First-principles data

Ga4SbBi3 [R3m] by optB88-vdW => density of states within about 0.2 eV of the Fermi level 0.074 states/eV per atom
SnSe [F-43m] by HSE06 hybrid DFT (remark: doubtful: it includes the strain energy of another functional's geometry) => formation energy -0.12 eV per atom; vs expt.: SnSe (Pnma): formation enthalpy -88.7 kJ/mol (298.15 K)
Au3Ge [Pmmn] by BEEF-vdW (remark: doubtful: it includes the strain energy of another functional's geometry) => formation energy 0.08 eV per atom
Co2Ti3O8 [C2/m] by r2SCAN meta-GGA (remark: doubtful) => electron effective mass 2.22 electron masses
InAl3P3As [P3m1] by SCAN+rVV10 => formation energy -0.57 eV per atom
B2GaAl2N5 [I-4m2] by v2-sregTM => electron effective mass 0.42 electron masses
CuPt-ordered InGaSb2 by r2SCAN meta-GGA => energy relative to the R-3m structure -228.7 meV/atom
Cd5S2Se3 [I4/mmm] by DFT (PBEsol) => density of states within about 0.2 eV of the Fermi level 0.213 states/eV per atom
AgZnNbO4 [I-4], (001)-plane biaxial strain: -1.5% by HSE06 hybrid DFT => volume 16.8 Å³ per atom
Cu3AuS2 [R32] by DFT (PBEsol) => lowest optical phonon at the zone centre (negative if imaginary) 49.95 cm⁻¹, mean electronic relative permittivity 11.98, long-wavelength refractive index (mean over directions) 3.462
Pd5PbGe [P4/mmm] by MACE-MPA-0 (machine-learned potential) => volume 17.1 Å³ per atom
VPd5Te [P4/mmm], under uniaxial strain of +1.5% in the [001] direction, other dimensions fixed by r2SCAN meta-GGA => magnetic moment 0.00 μB per atom
R-Nb2O5 [C2/m], (100)-plane biaxial strain: -1.5% by HSE06 hybrid DFT => electron effective mass 0.58 electron masses; vs expt.: unstrained Nb2O5 (phase not stated): electron mass 3 m_e (density-of-states)
TiV2CrC4 [R3m] by vdW-DF2 => density of states within about 0.2 eV of the Fermi level 0.546 states/eV per atom
Ag2ZnSiSSe3 [Cm] by GAM => shear modulus (Hill average) 17.01 GPa, Young's modulus (Hill average) 44.94 GPa, Poisson's ratio (Hill average) 0.321, longitudinal speed of sound in a polycrystal 3.692 km/s, transverse speed of sound in a polycrystal 1.895 km/s
La2FeCuGe2 [P-6m2] by r2SCAN meta-GGA => volume 22.1 Å³ per atom
Gd2Sn2O7 [C2/m] by DFT (PBEsol) => hole mass (harmonic mean over directions) 2.099 m_e, largest spin moment on one atom 6.782 μB; vs expt.: Gd2Sn2O7 (pyrochlore, Fd-3m): ordered moment 6 μB (for Gd, 0.1 K, powder neutron diffraction)
Ba2IrZnS6 [Fm-3m] by DFT (PBEsol) => density 5.601 g/cm³, mean distance to the nearest neighbour 2.556 Å, lattice constant a 9.507 Å, mean distance from the S site to its 2 nearest neighbours 2.377 Å
LaTi2FeO6 [R3] by OFR2 => density of states within about 0.2 eV of the Fermi level 0.530 states/eV per atom, spin polarisation near the Fermi level -92.39 %, largest spin moment on one atom 3.365 μB
LiScRhPt [F-43m] by r2SCAN meta-GGA => density 9.738 g/cm³, mean distance to the nearest neighbour 2.686 Å, lattice constant a 6.203 Å, mean distance from the Li site to its 8 nearest neighbours 2.686 Å
BaAu2 [P6/mmm] by DFT (PBEsol) => volume 27.2 Å³ per atom; vs expt.: volume 27.44 Å³/atom (diffraction)
Ir2Pd2CoNi3Si4 [Pmm2] by r2SCAN meta-GGA => density 10.61 g/cm³, mean distance to the nearest neighbour 2.314 Å, lattice constant a 3.502 Å, lattice constant b 7.005 Å, lattice constant c 6.029 Å
Ba3GeO [Pm-3m] by SevenNet-0 (machine-learned potential) => volume 32.8 Å³ per atom
InGa6As6Sb [R3m], at 2 GPa by SOGGA => volume 23.3 Å³ per atom